First-principles data

In2Ga2AsP2Sb [P2, no. 3], biaxial ε_∥ = +1%, (100) plane by DFT (PBEsol) (remark: without LO-TO splitting) → maximum zone-center phonon frequency (no LO-TO splitting) 306 cm⁻¹
hcp argon [P6_3/mmc, no. 194], pressurized to 2 GPa by rVV10 (remark: doubtful: two programs disagree under rVV10; without LO-TO splitting) → maximum zone-center phonon frequency (no LO-TO splitting) 141 cm⁻¹
ε-cobalt monosilicide by PET-OMat-S (machine-learned potential) (remark: without LO-TO splitting) → maximum zone-center phonon frequency (no LO-TO splitting) 427 cm⁻¹ [experiment: highest zone-centre phonon = 420 cm⁻¹ (single crystal, infrared reflectivity)]
ZnTe [P3m1] by CHGNet 0.3.0+D3(BJ) (machine-learned potential) (remark: without LO-TO splitting) → maximum zone-center phonon frequency (no LO-TO splitting) 163 cm⁻¹ [experiment: ZnTe (zinc blende, F-43m): highest zone-centre phonon = 177 cm⁻¹ (single crystal, 300 K, off-resonance Raman)]
ZnCdSn3O8 [Cm, no. 8], ε = +1.5% along [010], all other strain components zero by DFT (PBEsol) (remark: without LO-TO splitting) → maximum zone-center phonon frequency (no LO-TO splitting) 638 cm⁻¹
K3In2Br5 [I4/mmm, no. 139], applied [110]–[001] shear of +2.25% by r2SCAN meta-GGA (remark: without LO-TO splitting) → maximum zone-center phonon frequency (no LO-TO splitting) 137 cm⁻¹
CsKBrI [R3m, no. 160], +1% [0001] uniaxial strain by r2SCAN meta-GGA (remark: without LO-TO splitting) → maximum zone-center phonon frequency (no LO-TO splitting) 113 cm⁻¹
CdSnAsSb [I2_12_12_1, no. 24] by PET-OMAD-S (machine-learned potential) (remark: without LO-TO splitting) → maximum zone-center phonon frequency (no LO-TO splitting) 204 cm⁻¹